Computed values

| Compound | Space group | System | observed | Theory | Remark | Result |
|---|---|---|---|---|---|---|
| manganese oxide MnO | R-3m, rhombohedral | under biaxial strain of -0.5% in the (0001) plane | - | r²SCAN | - | conduction-band effective mass 0.34 m0 |
| cesium potassium ruthenium fluoride CsKRuF$_6$ | F-43m, cubic | - | - | GGA-PBE | - | highest spin moment of any atom 1.624 μB |
| monoclinic ordered PbS₀.₂₅Se₀.₂₅Te₀.₅ | Pm | - | - | HSE | - | calculated bandgap energy 0.86 eV |
| Ga$_4$Al$_2$P$_3$Sb$_3$ | P-4m2, tetragonal | uniaxial [110] strain of -2.4% | - | GLLB-SC | - | calculated bandgap energy 0.64 eV |
| WGe$_2$SiO$_8$ | Cmm2, orthorhombic | - | - | r²SCAN | - | density of states within about 0.4 eV of the Fermi energy 0.209 states/eV per atom |
| CdI2-type SnSe$_2$ | - | uniaxial [1-100] strain of +1.5% | unstrained SnSe2 (CdI2 type, P-3m1): smallest direct gap = 1.62 eV (single crystal, 300 K, forbidden direct transitions, optical absorption edge) | PBE+D3(BJ) | - | calculated minimum direct band gap 0.653 eV |
| gallium aluminum phosphide GaAl$_2$P$_3$ | I-4m2, tetragonal | under biaxial strain of -2% in the (100) plane | - | GW (G0W0 from PBEsol) | - | calculated minimum direct band gap 2.349 eV |
| rock-salt InN | Fm-3m, cubic | - | - | GGA-PBE | - | polycrystalline shear modulus in the Voigt-Reuss-Hill approximation 95.22 GPa; VRH Young's modulus 238.2 GPa; C$_{11}$ 251.8 GPa; C$_{12}$ 113.1 GPa; C$_{44}$ 117.8 GPa; polycrystalline Poisson's ratio ν (Hill average) 0.251 |
| ordered Hf$_{0.5}$Ti$_{0.5}$O$_2$ | I-4m2, tetragonal | at a pressure of 6 GPa | Hf0.5Ti0.5O2 (orthorhombic, Pbcn): optical gap = 3.42 eV (film, annealed, indirect allowed transition, XPS Hf:Ti 0.38:0.62, optical absorption) | GGA-PBEsol | - | calculated bandgap energy 2.24 eV |
| gamma-Ge$_3$N$_4$ | Fd-3m, cubic | - | - | HSE | - | calculated minimum direct band gap 3.221 eV |
| WMo$_3$S$_5$Se$_3$ | Cm, monoclinic | - | - | PBE+D3(BJ) | doubtful | conduction-band effective mass 0.55 m0 |
| PbGeO$_2$ | Cm, monoclinic | at a pressure of 0.5 GPa | - | DFT-LDA | - | conduction-band effective mass 0.46 m0 |
| diamond cubic Si | Fd-3m | - | band gap = 1.17 eV (diamond cubic, 0 K, photoluminescence) | PBE0 | - | calculated bandgap energy 2.02 eV |
| gold antimonide AuSb$_2$ | Fm-3m, cubic | - | AuSb2 (C2): band gap = 0 eV (a metal, no gap) | r²SCAN+D4 | - | calculated bandgap energy 0.00 eV |
| Ga2AlP3 | I-4m2 | - | - | DFT-LDA | - | polycrystalline transverse sound velocity 3.850 km s⁻¹; θ$_D$^el 470.3 K |
| ordered Hf$_{0.25}$Ti$_{0.75}$Si$_2$ | Pmm2, orthorhombic | - | - | PBE+SOC | - | density of states within about 0.4 eV of the Fermi energy 0.269 states/eV per atom |
| 4H-SiC | - | under biaxial strain of -1.6% in the (0001) plane | unstrained SiC (4H, P63mc): electron mass = 0.4 m_e (per valley with 3 valleys, used for Richardson constant on (0001)) | GFN1-xTB (tight binding) | - | conduction-band effective mass 0.53 m0 |
| iron gallium aluminum boride Fe$_4$GaAlB$_4$ | Cmmm, orthorhombic | ferromagnetic | - | GGA-PBE | - | cell volume per atom 9.2 Å³ per atom |
| ordered In$_{0.5}$Ga$_{0.5}$S | R3m, rhombohedral | using the InGaSe$_2$ cell parameters | - | PBE+D3(BJ) | - | lowest zone-center optical phonon frequency (negative if imaginary) 54.65 cm^-1 |
| NiAgCu2 | P4/mmm | - | - | DFT-LDA | - | cell volume per atom 11.9 Å³ per atom |
| tantalum niobium nitride Ta$_2$NbN$_3$ | R32, rhombohedral | - | - | GGA-PBEsol | - | lowest zone-center optical phonon frequency (negative if imaginary) 220.8 cm^-1 |
| alpha-CsPbI$_3$ | - | - | CsPbI3 (Pnma): formation enthalpy = -538.9 kJ/mol (solution calorimetry in DMSO) | PET-MAD-S 1.6 (machine-learned potential) | - | formation enthalpy -1.32 eV per atom |
| spinel FeCr2S4 | Fd-3m | - | ordered moment = 4.2 μB (powder, for Fe, neutron diffraction) | HSE | - | highest spin moment of any atom 3.423 μB |
| intermetallic Hf$_4$Zr$_3$Sn | Pmm2, orthorhombic | uniaxial [010] strain of -1% | - | GGA-PBE | - | cell volume per atom 22.7 Å³ per atom |
| intermetallic CoFe | P-6m2, hexagonal | under biaxial strain of -1.5% in the (0001) plane | unstrained CoFe (Pm-3m): volume = 11.66 Å³/atom (diffraction) | GGA-PBE | - | cell volume per atom 11.1 Å³ per atom |
| zirconium vanadium carbide Zr$_3$VC$_4$ | Pm-3m, cubic | under biaxial strain of +2% in the (110) plane | - | DFT-LDA | - | calculated bandgap energy 0.00 eV |
| SiO2 | Fd-3m | - | SiO2 (amorphous): electron mass = 0.5 m_e (film, tunnelling effective mass, thermally grown thin oxide, Fowler-Nordheim tunnelling) | GGA-PBE | - | conduction-band effective mass 0.59 m0 |
| SnZr$_2$CGe$_2$ | I-4m2, tetragonal | under biaxial strain of -3% in the (001) plane | - | GGA-PBEsol | doubtful | strain energy 8.109 meV atom⁻¹ |
| corundum-type V2O3 | R-3c | spins ferromagnetic | V2O3 (R-3c): formation enthalpy = -2.57 eV/atom (298 K) | r²SCAN | doubtful: it includes the strain energy of another functional's geometry | formation enthalpy -2.63 eV per atom |
| SnCuPF | P4/mmm | - | - | r²SCAN | - | lowest zone-center optical phonon frequency (negative if imaginary) -51.07 cm^-1 |
| ordered W$_{0.5}$Mo$_{0.5}$ | Ama2, orthorhombic | - | - | GGA-PBE | - | cell volume per atom 16.2 Å³ per atom |
| barium indium tantalum oxide Ba$_2$InTaO$_6$ | P4/mmm, tetragonal | - | - | PET-MAD-S 1.6 (machine-learned potential) | - | lowest zone-center optical phonon frequency (negative if imaginary) -130.2 cm^-1 |